Simulation summary

Compound & Space group & Case & Theory & θD^el [K] & experiment \\
\hline
tetragonal WMo₂Pt & P4/mmm, No. 123 & - & PBEsol & 389.0 & - \\
α-GeTe & R3m & -3% biaxial strain in the (0001) plane & PBEsol & 253.7 & unstrained GeTe (R3m): Debye temperature = 166 K (calorimetric, from liquid-helium-range heat capacity) \\
hydrophilite (calcium dichloride) & - & - & PBEsol & 256.0 & - \\
CuS2 & Pnnm & - & PBEsol & 382.6 & CuS2 (Pa-3): Debye temperature = 388 K (calorimetric, low-temperature specific heat) \\
Na2ICl & P4/mmm & - & PBEsol & 204.0 & - \\
trigonal TiSiC₂ & P3m1, No. 156 & - & PBEsol & 686.0 & - \\
L12 NbRh₃ & - & - & PBEsol & 511.7 & - \\
GaBAs2 & P-4m2 & - & PBEsol & 445.7 & - \\
trigonal ordered GaP₀.₅Sb₀.₅ & P3m1, No. 156 & - & PBEsol & 308.7 & - \\
tetragonal Zn₃STe₂ & I4̄m2, No. 119 & - & PBEsol+D3 & 241.3 & - \\
trigonal GaIn₂P₃ & P3m1, No. 156 & - & PBEsol & 326.0 & - \\
AlBP2 & P-4m2 & - & PBEsol & 702.2 & - \\
AlB2-type VB2 & P6/mmm & at 15 GPa & PBE & 1202 & VB2 (P6/mmm) at ambient pressure: Debye temperature = 880 K \\
Na4HCl3 & Pm-3m & - & PBE & 326.5 & - \\
trigonal TaVC & P3m1, No. 156 & - & r2SCAN & 487.6 & - \\
rhombohedral NaMoO₂ & R3̄m, No. 166 & - & PBEsol & 613.3 & - \\
stishovite (silicon(IV) oxide) & - & - & PBEsol & 1170 & Debye temperature = 1152 K (stishovite, 298 K) \\
B1 magnesium monosulfide & - & - & PBEsol+D3(BJ) & 604.1 & - \\
Ga3AlP4 & P-4m2 & - & PBEsol & 451.4 & - \\
tetragonal In₂AlAs₃ & I4̄m2, No. 119 & - & PBEsol & 272.9 & - \\
cubic Li₄H₃I & Pm3̄m, No. 221 & - & vdW-DF-cx & 396.0 & - \\
marcasite FeS2 & Pnnm & - & PBEsol & 727.9 & FeS2 (phase not stated): Debye temperature = 645 K (22 to 57 K, calorimetric, mean value fitted over temperature range) \\
TiHfCP & P4/mmm & - & PBEsol & 531.9 & - \\
tetragonal titanium monosulphide (TiS) & P4/nmm, No. 129 & - & PBEsol & 461.1 & - \\